1. tetragonal Co2ZnGa [I4/mmm]: r²SCAN average volume per atom 11.8 Å³/atom
2. monoclinic Cd2In2Te5 [C2]: r2SCAN+rVV10 average volume per atom 35.1 Å³/atom
3. cubic Ba4Ga6As12Te [I-43m]: r2SCAN+rVV10 average volume per atom 24.7 Å³/atom
4. Cu6SnO8 [Fm-3m]: r2SCAN+U+rVV10 average volume per atom 12.7 Å³/atom
5. rhombohedral CuTaO3 [R-3]: HSE average volume per atom 12.1 Å³/atom
6. hexagonal Be3TaN3 [P-6m2]: r²SCAN average volume per atom 8.0 Å³/atom
7. monoclinic BaPbO2 [P2_1/c]: r²SCAN average volume per atom 20.2 Å³/atom
8. trigonal Hf5Ti2Sn2N6 [P-3m1]: r²SCAN average volume per atom 13.3 Å³/atom
9. La32RuBi15Sb15Te [Pm-3m]: r2SCAN+rVV10 average volume per atom 35.2 Å³/atom
10. tetragonal CsZr6Te2 [I4/mmm]: GGA-PBEsol average volume per atom 25.5 Å³/atom
11. tetragonal Cu2B4O7 [I4_1cd]: r2SCAN+U average volume per atom 9.3 Å³/atom
12. orthorhombic Ni8RhGa [Cmmm]: r²SCAN average volume per atom 11.2 Å³/atom
13. hexagonal Ra2Ba2CuAsS3 [P6_3/mmc]: r²SCAN average volume per atom 31.7 Å³/atom
14. cubic MgHgIn4Se8 [F-43m]: r2SCAN+rVV10 average volume per atom 26.1 Å³/atom
15. rhombohedral DyCuS2 [R-3m]: r²SCAN average volume per atom 25.3 Å³/atom [expt.: DyCuS2 (Pnma): volume = 20.95 Å³/atom (diffraction)]
16. rhombohedral Ba3Y4O9 [R3]: r²SCAN average volume per atom 17.0 Å³/atom
17. rocksalt PmN: r²SCAN average volume per atom 16.6 Å³/atom
18. monoclinic Ag2Hg4Cd2In2TeS9 [C2]: r2SCAN+rVV10 average volume per atom 25.7 Å³/atom
19. tetragonal GaN [P4_2/mnm]: HSE average volume per atom 11.9 Å³/atom [expt.: GaN (P63mc): volume = 11.52 Å³/atom (diffraction)]
20. tetragonal Li2Mg3SnP4 [I-42m]: HSEsol average volume per atom 20.6 Å³/atom
21. orthorhombic Rb2CuTaSe4 [Fddd]: r2SCAN+rVV10 average volume per atom 30.2 Å³/atom [expt.: volume = 31.01 Å³/atom (diffraction)]
22. trigonal Bi12Hf9Te16 [P-3]: r2SCAN+rVV10 average volume per atom 32.6 Å³/atom
23. tetragonal Ti4NiAg2 [I4/mmm]: r²SCAN average volume per atom 16.0 Å³/atom
24. trigonal Sr4ZrIr2O9 [P321]: r²SCAN average volume per atom 14.0 Å³/atom